{"compound": "Sn₃GeS₂Se₆", "space_group": "P3m1", "system": "Ge_S× (site 1 of 2), supercell of 36 atoms", "method": "TASK", "calculated largest gap near EF [eV]": 0.282, "calculated E_LUMO − E_HOMO [eV]": 0.000}
{"compound": "orthorhombic AgCNS", "space_group": "Pnnm", "system": "In_Ag, 1 in every 8 substituted", "method": "HSE06", "calculated largest gap near EF [eV]": 3.502, "calculated E_LUMO − E_HOMO [eV]": 3.502, "experiment": "AgCNS (C2/c): band gap 3.4 eV (powder, nanostructure, diffuse reflectance)"}
{"compound": "Zn₅S₄Te", "space_group": "I4̄", "method": "HSEsol", "calculated largest gap near EF [eV]": 2.824, "calculated E_LUMO − E_HOMO [eV]": 2.824}
{"compound": "MgZnGa₂Al₂O₈", "space_group": "Imm2", "method": "GW (G0W0@r2SCAN)", "calculated largest gap near EF [eV]": 6.048, "calculated E_LUMO − E_HOMO [eV]": 6.048}
{"compound": "CuHg₂GaSe₄", "space_group": "I4̄", "system": "Ni_Ga, 1 in every 5 substituted", "method": "HSEsol", "calculated largest gap near EF [eV]": 0.378, "calculated E_LUMO − E_HOMO [eV]": 0.378, "total spin moment ms of the cell [μ_B]": 3, "largest atomic spin magnetic moment [μ_B]": 1.459}
{"compound": "CdZn₅S₄Se₂", "space_group": "Pm", "method": "WC", "calculated largest gap near EF [eV]": 1.315, "calculated E_LUMO − E_HOMO [eV]": 1.315}
{"compound": "Pb₇SSe₄Te₂", "space_group": "Fmm2", "system": "Na_Pb (site 3 of 7), 1 in every 14 substituted", "method": "HSE06", "calculated largest gap near EF [eV]": 0.554, "calculated E_LUMO − E_HOMO [eV]": 0.000}
{"compound": "Ba4SSe3", "space_group": "Pmmm", "system": "Te substituting for Se (site 1 of 2), 8.33% Te", "method": "MN12-SX", "calculated largest gap near EF [eV]": 2.578, "calculated E_LUMO − E_HOMO [eV]": 2.578}
{"compound": "Ga₂Al₄As₅Sb", "space_group": "R3", "system": "B_Ga (next to 4 As), 1 in every 8 substituted", "method": "r2SCAN0", "calculated largest gap near EF [eV]": 2.276, "calculated E_LUMO − E_HOMO [eV]": 2.276}
{"compound": "CdHg₄Zn₂Te₇", "space_group": "Imm2", "system": "Se_Te (site 3 of 7), 1 in every 14 substituted", "method": "HSE06", "calculated largest gap near EF [eV]": 0.527, "calculated E_LUMO − E_HOMO [eV]": 0.527}
{"compound": "K3BP2", "space_group": "C2/c", "method": "PBEsol", "calculated largest gap near EF [eV]": 1.724, "calculated E_LUMO − E_HOMO [eV]": 1.724}
{"compound": "ScSCl", "space_group": "Pmmn", "method": "vdW-DF-cx", "calculated largest gap near EF [eV]": 1.955, "calculated E_LUMO − E_HOMO [eV]": 1.955}
{"compound": "wurtzite AlN", "space_group": "P6₃mc", "system": "Li_Al, 1 in every 36 substituted", "method": "HISS", "calculated largest gap near EF [eV]": 4.070, "calculated E_LUMO − E_HOMO [eV]": 0.000, "total spin moment ms of the cell [μ_B]": 2, "largest atomic spin magnetic moment [μ_B]": 0.627, "experiment": "undoped AlN (2H, P63mc): band gap 6.2 eV (direct)"}
{"compound": "pyrite-type MgO₂", "system": "Ca_Mg, 1 in every 16 substituted", "method": "rev-vdW-DF2", "calculated largest gap near EF [eV]": 3.916, "calculated E_LUMO − E_HOMO [eV]": 3.916, "experiment": "MgO2 (Pa-3): optical gap 4.41 eV (nanostructure, UV-Vis absorption)"}
{"compound": "ScGeSbTe₄", "space_group": "Cm", "system": "Cuᵢ×, supercell of 42 atoms", "method": "r2SCAN", "calculated largest gap near EF [eV]": 0.270, "calculated E_LUMO − E_HOMO [eV]": 0.000}
{"compound": "In₃AlAs₄", "space_group": "Pm", "system": "Ge_Al (site 1 of 2), 1 in every 4 substituted", "method": "HSE06", "remark": "doubtful", "calculated largest gap near EF [eV]": 0.311}